We ran DFT (PBEsol) on half-Heusler NbCoSb (space group F-43m) (+0.8% biaxial strain in the (001) plane) (remark: doubtful: the average over energy may be far from the value at the Fermi level itself, and can even change the other way) and found that its DOS within ~0.2 eV of E_F is 1.554 states/eV per atom. We ran GLLB-SC on trigonal TiZrS4 (space group P3m1) (-0.75% uniaxial strain along [11-20]) (remark: doubtful) and found that its electron effective mass m* is 0.98 m_e. When monoclinic Sc4InN5 (space group C2/m) (-1.5% uniaxial strain along [010]) is calculated with DFT (PBEsol), the calculated band gap is 0.61 eV. When In3GaPAs3 (space group Pmm2) (-1% biaxial strain in the (001) plane) is calculated with PET-OMAD-S (machine-learned potential), the volume is 25.9 Å3/atom. We ran DFT (PBEsol) on CoNi2Cu (space group P2/m) (-2.4% biaxial strain in the (010) plane) (remark: doubtful) and found that its out-of-plane strain ε_⊥ for the (010) orientation is 1.903 %. We ran r2SCAN meta-GGA on GaInSb2 (space group F-43m) (remark: doubtful: it includes the strain energy of another functional's geometry) and found that its formation energy from the elements is -0.21 eV atom⁻¹. We ran DFT (PBEsol) on monoclinic GeSiN2O (space group Cc) and found that its min. optical phonon freq. at Γ (imag. as negative) is 164.2 cm^-1, its average electronic part of the relative permittivity is 3.712 and its directionally averaged long-wavelength refractive index is 1.927. We ran r2SCAN meta-GGA on cubic NaLaHfZrO6 (space group F-43m) and found that its volume is 13.8 Å3/atom. When hexagonal BaSi2 (space group P6/mmm) is calculated with DFT (PBEsol), the elastic stiffness c33 is 100.4 GPa, the elastic stiffness c44 is 50.17 GPa, the polycrystalline Poisson's ratio ν (Hill average) is 0.270, the longitudinal wave velocity of the polycrystalline aggregate is 4.703 km/s, the polycrystalline shear wave velocity is 2.640 km/s and the elastic Debye temperature θ_D is 302.5 K. In experiments on BaSi2 (Pnma), the longitudinal speed of sound is 4.1 km/s (measured sound velocity) and the Debye temperature is 260 K. We ran r2SCAN meta-GGA on monoclinic ZrO2 (space group C2/m) and found that its density is 4.584 g/cm^3, its average nearest-neighbor distance is 2.008 Å, its a-axis length is 13.27 Å, its unit cell dimension b is 3.987 Å, its unit cell dimension c is 7.063 Å and its β (conventional cell) is 107.2 °. In experiments on ZrO2 (α, monoclinic, P21/c), the density is 5.68 g/cm³ (293 K). When rhombohedral Li2TaNbO6 (space group R-3) is calculated with HSE06@PBE, the calculated band gap is 4.73 eV. We ran rVV10 on monoclinic Ti3NbO8 (space group P2/m) (+3% biaxial strain in the (100) plane, other dimensions held) (remark: doubtful) and found that its DOS within ~0.4 eV of E_F is 0.397 states/eV per atom. When trigonal CdSn2SSe2 (space group P3m1) is calculated with PET-OMAD-S (machine-learned potential) (remark: without LO-TO splitting), the ω_max(Γ) is 197 cm^-1. When low cristobalite (SiO2) (-1.5% uniaxial strain along [001]) is calculated with DFT (PBE), the a-axis length is 5.086 Å, the unit cell dimension c is 7.004 Å, the density is 2.203 g/cm^3, the average nearest-neighbor distance is 1.625 Å, the minimum first-shell distance around O is 1.625 Å and the distance from O to its farthest first-shell neighbor is 1.625 Å. Experimentally, unstrained SiO2 (P41212) has a = 4.971, c = 6.928 Å (296 K, diffraction). Experimentally, unstrained SiO2 (cristobalite, P41212) has a density of 2.26 g/cm³ (X-ray density, phase in fly ash sintered at 1200 C, X-ray diffraction). We ran MS2 on cubic NaMnH3 (space group Pm-3m) (-1.5% biaxial strain in the (111) plane) (remark: not the ground state; doubtful: it includes the strain energy of another functional's geometry) and found that its strain energy E_s is 3.848 meV per atom. We ran DFT (PBE) on orthorhombic SnGe2N4 (space group Imma) and found that its formation energy from the elements is 0.21 eV atom⁻¹. When PbClBr (space group P4/nmm) is calculated with DFT (PBE), the a-axis length is 5.129 Å, the unit cell dimension c is 7.234 Å, the density is 5.629 g/cm^3 and the average nearest-neighbor distance is 3.122 Å. When rhombohedral Bi3Sb5 (space group R3m) is calculated with PET-OMat-S+D3(BJ) (machine-learned potential), the min. optical phonon freq. at Γ (imag. as negative) is 29.69 cm^-1. We ran DFT-LDA on orthorhombic YRu2RhSi2 (space group Cmmm) (remark: doubtful: it includes the strain energy of another functional's geometry) and found that its formation energy from the elements is -0.79 eV atom⁻¹. We ran vdW-DF-cx on cubic CaY (space group Pm-3m) (-1% uniaxial strain along [110]) and found that its DOS within ~0.2 eV of E_F is 1.586 states/eV per atom, its mean carrier speed at the Fermi energy is 2.412 10⁵ m/s, its strain energy E_s is 0.310 meV per atom and its σ (uniaxial, tension positive) is -0.334 GPa. When orthorhombic HfNb3O8 (space group Cmmm) is calculated with MACE-MPA-0 (machine-learned potential), the volume is 12.4 Å3/atom. We ran r2SCAN meta-GGA on GeSc2Se2Te2 (space group I-4m2) (-2% biaxial strain in the (001) plane) and found that its out-of-plane strain ε_⊥ for the (001) orientation is 0.592 %. When monoclinic TaNb3N4 (space group Pm) (-1% uniaxial strain along [010]) is calculated with DFT (PBE), the volume is 13.0 Å3/atom. We ran DFT (PBEsol) on PtCoGeSi (space group Pm) and found that its formation energy from the elements is -0.58 eV atom⁻¹.